First-principles data

crystal	space group	functional	volume [Å³ per atom]	experimental value
Sr2AuTe	Cmcm, #63	r2SCAN+rVV10	33.4	-
LiNi6O7	R-3, #148	r2SCAN	8.8	-
YTiRuO6	Pmn21, #31	r2SCAN	11.4	-
Na2NiTiO4	C2/c, #15	r2SCAN+U	10.4	-
Si11As6H6F4	P3	r2SCAN	19.4	-
LaSiTe3	R-3, #148	HSE06	39.3	-
KW3S3	P63/m, #176	r2SCAN	21.7	-
LaAs3O6	P4332, #212	HSE06	17.1	-
Li4CuAgSb2	P-4m2, #115	r2SCAN	16.8	-
V2PdAu2N	P-3m1, #164	r2SCAN	13.6	-
BaGe2Sb2	P42mc	r2SCAN	31.7	-
Sc6MoO12	R-3, #148	r2SCAN	11.3	-
Cu3ZnTe4	I-42m	r2SCAN	25.7	-
ordered Cs1.875Rb0.125SnBr1.5Cl4.5	Pmm2, #25	r2SCAN	33.1	-
HfNb3Zn	I4mm, #107	r2SCAN	18.0	-
Tl2In4Ga4Te19	P-4, #81	r2SCAN	34.3	-
sodium antimony disulfide	C2/c, #15	r2SCAN+rVV10	23.0	NaSbS2 (P-1): volume 23.95 Å³/atom (diffraction)
Si2OS3	P2/c	r2SCAN+rVV10	22.5	-
zinc-blende ZnSe	-	HSE06	23.2	volume 22.55 Å³/atom (diffraction)
TiNb5SnTe	Pmm2, #25	r2SCAN+rVV10	18.1	-
TiBeSi	P-6m2, #187	r2SCAN	12.6	-
alpha-strontium cyanamide	-	r2SCAN+rVV10	16.4	SrCN2 (R-3m): volume 17.12 Å³/atom (293 K, diffraction)
W8Mo3Te6S16	P321, #150	HSE06+D3	19.3	-
Ca2ScN2	P-3m1, #164	r2SCAN	17.9	-
rock-salt calcium telluride	-	r2SCAN	32.5	volume 31.93 Å³/atom (diffraction)
ordered Sr0.75Ca0.25B2O4	P2, #3	r2SCAN	11.9	-
bismuth platinate	Fd-3m, #227	r2SCAN	12.9	volume 12.68 Å³/atom (diffraction)
ZrBeP	P63/mmc	r2SCAN	13.7	-
CoNi2Cu	R-3m, #166	r2SCAN	10.8	-
cesium magnesium fluoride	Pm-3m, #221	HSE06	14.9	-
SnBi8Se	R3m, #160	r2SCAN+rVV10	33.9	-
Cu2SO4	Fddd	r2SCAN+U	12.5	-